{"compound": "CdCoF5", "space_group": "Immm, orthorhombic", "system": "nonmagnetic calculation", "method": "DFT-r2SCAN", "remark": "doubtful: two programs disagree under PBEsol", "energy relative to the ferromagnetic start [meV per Co atom]": 362.9}
{"compound": "Sc2BiSb", "space_group": "P63/mmc", "method": "MACE-MPA-0 (machine-learned potential)", "volume [Å³ per atom]": 26.5}
{"compound": "BeCuGaSe3", "space_group": "Cc, monoclinic", "system": "under biaxial strain of +0.5% in the (001) plane", "method": "DFT-HSE06", "volume [Å³ per atom]": 20.4}
{"compound": "GaMn4Nb4Ni4Tl3", "space_group": "P-43m, cubic", "method": "DFT (LDA)", "remark": "not the ground state; doubtful", "energy of formation [eV per atom]": 0.15}
{"compound": "P2ScZr", "space_group": "R-3m, rhombohedral", "method": "DFT (LDA)", "calculated band gap [eV]": 0.00}
{"compound": "Au6Bi3SbSn2", "space_group": "Amm2, orthorhombic", "system": "[001] axis strained uniaxially by +1.6%", "method": "DFT-r2SCAN", "density of states within about 0.4 eV of the Fermi level [states/eV per atom]": 0.401, "energy relative to the unstrained cell [meV/atom]": 1.852, "uniaxial stress, positive in tension [GPa]": 1.527}
{"compound": "Cs2Hg2Br2I3Cl", "space_group": "Pm", "system": "-1.6% uniaxial strain along [001]", "method": "DFT-r2SCAN", "remark": "doubtful", "hole mass (harmonic mean over directions) [m_e]": 1.972}
{"compound": "Ta7Zr", "space_group": "P4/mmm, tetragonal", "method": "MACE-MPA-0 (machine-learned potential)", "elastic constant C44 [GPa]": 34.85, "Poisson's ratio (Hill average)": 0.424, "longitudinal speed of sound in a polycrystal [km/s]": 3.682, "transverse speed of sound in a polycrystal [km/s]": 1.335, "elastic Debye temperature [K]": 169.9}
{"compound": "HfSe2", "space_group": "Pnma, orthorhombic", "expt.": "HfSe2 (1T octahedral layered, P-3m1): band gap 1.13 eV", "method": "DFT (LDA)", "calculated band gap [eV]": 0.19}
{"compound": "TeTi2", "space_group": "C2/m, monoclinic", "method": "DFT-PBEsol", "lattice constant a [Å]": 14.09, "lattice constant b [Å]": 3.552, "lattice constant c [Å]": 9.409, "density [g/cm³]": 6.300, "mean distance to the nearest neighbour [Å]": 2.735, "β of the conventional cell [°]": 90.77}
{"compound": "F6InRu", "space_group": "R-3m, rhombohedral", "method": "HISS", "remark": "not the ground state", "calculated band gap [eV]": 0.74}
{"compound": "S3SeSnZr", "space_group": "Cm, monoclinic", "method": "SCAN+rVV10", "remark": "doubtful: it includes the strain energy of another functional's geometry", "energy of formation [eV per atom]": -1.05}
{"compound": "CuNi3Pt4", "space_group": "P4/mmm, tetragonal", "system": "[001] axis strained uniaxially by +2%", "method": "DFT (LDA)", "volume [Å³ per atom]": 12.7}
{"compound": "CaBiSe2Br", "space_group": "C2/m", "method": "GLLB-SC", "mean electron mass [electron masses]": 0.35}
{"compound": "CCd2LaOs2", "space_group": "P4/mmm, tetragonal", "method": "DFT-r2SCAN", "volume [Å³ per atom]": 18.0}
{"compound": "Pb4MnSe2Te3", "space_group": "I4mm", "method": "DFT-HSE06", "remark": "not the ground state", "volume [Å³ per atom]": 31.0}
{"compound": "N2NbSc", "space_group": "P3m1, trigonal", "method": "DFT (LDA)", "density of states within about 0.4 eV of the Fermi level [states/eV per atom]": 0.285}
{"compound": "ClCrS", "space_group": "Pmmn, orthorhombic", "system": "under biaxial strain of -1% in the (001) plane", "method": "rev-vdW-DF2", "net moment [μB per atom]": 1.00}
{"compound": "Cu4Ag5", "space_group": "I4/mmm", "method": "EAM (force field)", "lowest optical phonon at the zone centre (negative if imaginary) [cm⁻¹]": 70.21}
{"compound": "Ba4Ta2O9", "space_group": "P63/m", "system": "-2.4% uniaxial strain along [1-100]", "method": "PET-MAD-S 1.6 (machine-learned potential)", "energy relative to the unstrained cell [meV/atom]": 3.070, "uniaxial stress, positive in tension [GPa]": -2.364}
{"compound": "MgPd2Zn", "space_group": "P4/mmm, tetragonal", "system": "P4/mmm atomic arrangement with 33% mixed pairs", "method": "r2SCAN+SOC", "remark": "doubtful: the k-mesh, or the interpolation on it, may be too coarse", "density of states within about 0.4 eV of the Fermi level [states/eV per atom]": 0.331}
{"compound": "Al2Co", "space_group": "I41/amd, tetragonal", "method": "SG4", "density of states within about 0.2 eV of the Fermi level [states/eV per atom]": 0.584}
{"compound": "Ca2Mg2SiGe", "space_group": "Cm", "method": "DFT-r2SCAN", "energy relative to the Pmc21 order [meV/atom]": 0.038}
{"compound": "BaCr4O8Sr", "space_group": "P-31m, trigonal", "method": "rigid-ion Morse (force field)", "remark": "doubtful: it relaxed to a cell whose proportions differ from the given one's by over 8%", "lowest optical phonon at the zone centre (negative if imaginary) [cm⁻¹]": 62.10}